DFT results

matteuccite (NaHSO4·H2O); r2SCAN; volume 10.9 Å3/atom [expt.: volume 10.83 Å³/atom (diffraction)]
orthorhombic Ca3Zn5Ge in Imm2; r2SCAN; formation energy per atom -0.39 eV per atom
monoclinic VP2O7 in P21/m; PBE; net spin moment 0.00 μB/atom
orthorhombic HoScO3 in Pnma; PBE; density ρ 6.92 g/cm^3; formation energy ΔEcp relative to the most competing phases 36 meV/atom
rhombohedral Co2(OH)3Cl in R-3m, double counting: following, kelvin: 600; PBEsol+DMFT at 600 K; proportion of states on the magnetic ions at the poorer edge of the DMFT band gap, defined as 0 if the gap is absent or set by a broad band 81 %; average long-lived magnetic moment of the Co atoms from DMFT 2.9 μB
monoclinic CuCl2 in C2/c; r2SCAN; maximal altermagnetic spin-splitting energy 0.18 eV; mean altermagnetic band splitting 0.036 eV; altermagnetic (AM) stabilisation energy ΔE = min(E_non-AM) − min(EAM) 0.2 meV per magnetic atom
MnMo2O4 in P2/m; r2SCAN+U; formation energy per atom -1.83 eV per atom
rhombohedral PbHgO2 in R-3m; r2SCAN+rVV10; net spin moment 0.00 μB/atom
orthorhombic Y3Mn2As2F7 in Immm; r2SCAN+U; net spin moment 0.00 μB/atom
cubic LiLu in Pm-3m; r2SCAN; computed energy band gap 0.00 eV
tetragonal LaB4 in P4/mbm; r2SCAN; volume 11.2 Å3/atom [expt.: volume 11.21 Å³/atom (diffraction)]
cubic Rb2TlScF6 in F-43m; HSE06; formation energy per atom -3.17 eV per atom
tetragonal LiCr2H6 in P42/mnm; r2SCAN; volume 8.2 Å3/atom
monoclinic NaCaRh2In2 in P21/m; r2SCAN; bulk modulus B 68 GPa
orthorhombic CsFeO2 in P212121; r2SCAN linear response; spin-wave bandwidth (linear response) 190 meV; Weiss constant θ from linear-response Jij -1577 K; magnon velocity vm calculated by the linear-response method 61.5 km s⁻¹
orthorhombic YNiSi2 in Cmcm; PBE; formation energy per atom -0.85 eV per atom
tetragonal Gd2NiSb4 in P-4m2; r2SCAN+rVV10, from the Fermi surface; ⟨ħω_p⟩ 3.59 eV
hexagonal RbAu in P63/mmc; PBE; formation energy per atom -0.23 eV per atom
orthorhombic TiAsTe in Immm; r2SCAN; net spin moment 0.00 μB/atom
CsTaF6 in Fm-3m; PBE; volume 30.8 Å3/atom
orthorhombic ZrIrP in Pnma; HSE06; Eg (HSE06) 0.00 eV
hexagonal La3CuSnS7 in P63; r2SCANh; computed energy band gap 2.83 eV
tetragonal CsSrBr3 in I4/mcm; r2SCAN+rVV10; net spin moment 0.00 μB/atom
rhombohedral CsAl2F7 in R-3m; PBE; volume 35.0 Å3/atom
Li2AuCl3 in R-3m; r2SCAN+D4; volume 19.4 Å3/atom
cubic Rb2NaTmCl6 in Fm-3m; r2SCAN0; volume 29.3 Å3/atom [expt.: Rb2NaTmCl6 (P4/nbm): volume 29.38 Å³/atom (diffraction)]
monoclinic Fr2ThCdPo4 in C2; r2SCAN+rVV10; formation energy per atom -0.86 eV per atom
orthorhombic CsLuCuSe3 in Cmcm; r2SCAN+rVV10; relative contribution of selenium p orbitals to the density of states at the Fermi energy 69 %
orthorhombic HoRuB2 in Pnma; PBE; density ρ 9.65 g/cm^3; formation energy ΔEcp relative to the most competing phases -18 meV/atom; N(EF) 0.69 per eV per atom
Na2IrO4 in Pbam; r2SCAN; density ρ 5.95 g/cm^3; formation energy ΔEcp relative to the most competing phases -12 meV/atom; cohesive energy Ec 4.23 eV per atom; N(EF) 0.56 per eV per atom
BiIr2AsS2 in P21; r2SCAN+rVV10; density ρ 11.30 g/cm^3; formation energy ΔEcp relative to the most competing phases 68 meV/atom; cohesive energy Ec 4.96 eV per atom
orthorhombic LaLuS3 in Pnma; HSE06; computed energy band gap 1.34 eV